Computed values

HfNbTi2O8 in Pmmm, -2% biaxial strain in the (100) plane
functional: PBE
maximum local spin moment: 0.157 Bohr magnetons
E_strained − E_unstrained: 10.54 meV per atom
half-trace of the in-plane stress tensor (compression negative): -7.124 GPa

C in Fd-3m, +1% biaxial strain in the (001) plane, other dimensions held
functional: PBE
static dielectric constant: 5.9
experiment: unstrained C (diamond, Fd-3m): static permittivity 5.5

half-Heusler MgNiBi in F-43m
functional: PBE
V/N: 20.6 Å^3/atom

ilmenite-type magnesium metagermanate in R3̄
functional: LDA
conduction-band effective mass: 0.35 m₀

TiSi4C5 in I-4m2
functional: PET-MAD-S 1.6 (machine-learned potential)
ΔH_f: -0.28 eV/atom

FeCoPtNi in Pmmm
functional: PBEsol
ΔH_f: -0.13 eV/atom

SnPbSeTe in P4/mmm, +3% uniaxial strain along [001]
functional: PBE
E_strained − E_unstrained: 8.768 meV per atom
uniaxial stress (tension positive): 2.778 GPa

K₂Li₂AsBr in R3m, P = 2 GPa
functional: HSEsol
calculated lowest direct bandgap: 0.895 eV

CsHgSb in P6₃/mmc
functional: PBE
remark: doubtful: the smearing may have much effect on the result
shear modulus (VRH average): 8.93 GPa
E_VRH: 23.21 GPa
elastic stiffness c11: 43.53 GPa
elastic stiffness c12: 27.61 GPa
Poisson's ratio from the Hill-averaged bulk and shear moduli: 0.299
longitudinal sound velocity v_l (polycrystalline): 2.291 km s⁻¹

GaB2Sb3 in P3m1
functional: r²SCAN
remark: doubtful: the result may have an error that comes from the set-up or the analysis
avg. 1NN shell distance (Sb site): 2.383 Å

ordered InP₀.₅Sb₀.₅ in P4/mmm, constrained to the In₂AsSb lattice
functional: PBE
D(E) averaged from about 0.2 eV below to about 0.2 eV above E_F: 0.603 states/eV per atom
Fermi velocity averaged over the Fermi surface: 7.220 10⁵ m/s

SnGe₂SiO₈ in P3, P = 15 GPa
functional: rigid-ion Morse (force field)
V/N: 15.8 Å^3/atom

potassium tetrafluoroscandate in I4̄m2
functional: PET-MAD-S 1.6+D3(BJ) (machine-learned potential)
ΔH_f: -3.76 eV/atom

AlScO₃ in Pnma
functional: CHGNet 0.3.0 (machine-learned potential)
V/N: 10.7 Å^3/atom
experiment: volume 9.30 Å³/atom (diffraction)

ordered AlSe₀.₅S₀.₅ in Pmn2₁
functional: PBEsol
bulk modulus: 32 GPa

Mg₂ZnO₃ in Immm, under biaxial strain of +3% in the (001) plane
functional: PBEsol
lowest Γ-point phonon frequency excluding acoustic modes (imaginary reported as negative): 154.5 cm⁻¹
mean electronic dielectric constant ε_∞: 3.890
zero-frequency electronic refractive index (directional average): 1.972